First-principles data

Crystal  Symmetry  Case  Theory  Remark  Calculated electronic band gap [eV]  observed
rutile GeO2  P42/mnm  (100) surface, 17.7 Å film  HSE06@PBE  -  3.6  bulk GeO2 (rutile, P42/mnm): band gap = 4.68 eV (10 K, optical absorption)
Ag2 Al1 Ga1 O4  P2/m, No. 10  -  WC  -  1.0  -
Al1 Ga1 In2 O6  Cm, No. 8  -  DFT-PBE  -  1.8  -
CdSb-type ZnAs(001) surface  -  11.5 Å thick film  SCAN  -  0.8  bulk ZnAs (Pbca): band gap = 0.9 eV (diffuse reflectance)
C54 TiGe2(100) surface  -  8.7 Å thick film  DFT (LDA)  -  0.0  bulk TiGe2 (Fddd): band gap = 0 eV (metallic, no gap)
Cu  -  slab model of the (110) surface, ~10 Å thick, outermost Cu replaced by Fe  DFT-PBEsol  -  0.0  -
MnTe2  Pa-3  -  DFT-PBE  -  0.0  -
Li2GaAlO4  C2/m  (010) surface, 7.1 Å film  PBE+D3(BJ)  -  2.7  -
Ni1 P1 S3  C2/m, No. 12  atomically thin sheet, thickness of 2 layers  r2SCAN+rVV10  not the ground state  0.7  Ni1 P1 S3 (C2/m): optical gap = 1.42 eV (nanostructure, 17 layers, absorbance onset)
Al4 La1 O12 Y3  Im-3m, No. 229  -  HSE06@PBE  -  4.8  -
Si5 Sn3  Pm, No. 6  -  hybrid DFT (HSE06)  -  0.7  -
Mo1 S4 V1  -  atomically thin sheet  DFT-PBE  -  0.0  -